At the DFT-r2SCAN level, BiCd₂O₂(PO₄) in Pnma, No. 62 shows a computed lowest direct bandgap of 3.38 eV.

According to our DFT code (r2SCAN), Cu2O, doped with 10^15 cm⁻³ Mg, grown at 1100 °C with anion share 0 has a thermal ionisation energy of the acceptor of 0.145 eV and a log10 of the compensating charge concentration in cm⁻³ of 17.31.

At the DFT-r2SCAN level, MgTeF₆ in R3̄, No. 148 shows a crystallographic density D_x of 3.86 g cm⁻³, an energy relative to competing phases of 101 meV per atom and a cohesive energy of 3.89 eV/atom.

According to r2SCAN+rVV10, AcSBr(101̄3) in P6₃mc, No. 186 has a surface formation energy of 0.48 J/m^2.

At the r2SCAN+rVV10 level, CaMg2Cl6 in R-3 shows a volume of 23.9 Å³/atom.

At the DFT-PBE level, hcp scandium(112̄0) in P6₃/mmc, No. 194 shows an E_vac − E_F of 3.13 eV. In the lab, Sc (hcp, P63/mmc) shows a work function of 3.5 eV.

At the vdW-DF-cx level, Rb₂Sn₂O₃(0001) in R3̄m, No. 166 shows an ionization potential (IP) of 2.81 eV.

According to DFT-PBE, Ag on Pd(100) at +2% strain, at 428 K and 100 ML/s has an activation barrier for downward interlayer transport of 0.493 eV.

According to DFT-r2SCAN, rhombohedral Ba₂BiTaO₆ has a magnetization M of 0.00 μB per atom.

At the r2SCAN+D4 level, ZnGa₂Br₄ in Fddd, No. 70 shows a volume of 33.9 Å³/atom.

At the DFT-r2SCAN level, Ir₆BeSn₅B in P6̄2m, No. 189 shows a volume of 16.6 Å³/atom.

According to r2SCAN+rVV10, TlTaS3 in Pnma has a magnetization M of 0.00 μB per atom.

At the DFT-r2SCAN level, Na₂Th₅(CN₂)₂N₆ in P3̄m1, No. 164 shows a volume of 16.1 Å³/atom.

At the vdW-DF3-opt2 level, PdS₆Cl₂ in R3̄m, No. 166 (no spin) shows a volume of 28.1 Å³/atom.

At the DFT-r2SCAN level, Ba₆Lu₂W₃O₁₈ in R3̄m, No. 166 shows a magnetization M of 0.00 μB per atom.

According to DFT-PBE, LuNiB₄ in Cmmm, No. 65 has a crystallographic density D_x of 8.25 g cm⁻³, a cohesive energy of 6.20 eV/atom and a Fermi-level density of states of 0.34 per eV per atom.

At the PBE with harmonic solubility and trapping level, hydrogen at 25 °C in palladium with 100 vacancies per million lattice sites shows a log10(K_S,app [mol/(m³ Pa^½)]) of 2.84.

According to r2SCAN+rVV10, Be₃Ga₇AlI₁₆ in P1, No. 1 has a maximum eigenvalue of the hole effective-mass tensor of 21.56 m_e, a splitting between the top two valence bands at the VBM of 0.22 eV, a smallest vertical gap to the next band up among states near the conduction band edge of 0.03 eV, a closest approach in energy of the top valence band to the next lower band around the VBM of 0.11 eV, an energy of the lowest opposite-spin conduction state above the conduction band minimum of 0.00 eV and an energy separation between the VBM and the opposite-spin valence band edge of 0.00 eV.

At the HSE (25% exact exchange in Si, 33% in Ge) level, as-grown Ge:Ga (Ga concentration 10^20.44 cm⁻³, growth at 900 °C) shows a thermal ionisation energy of the acceptor of 0.00983 eV.

According to VASP (PBE, rigid bands), a 1% compressively strained H–Si₃–H film with a sheet electron concentration of 1.5 × 10¹³ cm⁻² has a Stark shift of E_g of -14 meV, an applied gate bias of 2.17 V and a capacitive equivalent thickness of 1.72 nm.

According to DFT-r2SCAN, YTiSi in P4/nmm, No. 129 has a largest local moment of 0.69 Bohr magnetons, a saturation magnetisation μ_0M_s of 0.08 T, a modulus of the electron spin polarization P(E_F) of 31 % and an energy gain of the FM state over the most stable alternative spin configuration of 37 meV per magnetic atom.

At the DFT-r2SCAN level, ScRh₃V₄O₁₆ in C2/m, No. 12 shows a volume of 12.2 Å³/atom.

According to DFT-r2SCAN, TlAlO₂ in Ima2, No. 46 has a volume of 14.9 Å³/atom. In the lab, TlAlO2 (R-3m) shows a volume of 14.90 Å³/atom (diffraction).

According to DFT-r2SCAN, ThNb₂Si₂C in P4/mmm, No. 123 has a formation energy per atom of -0.67 eV/atom.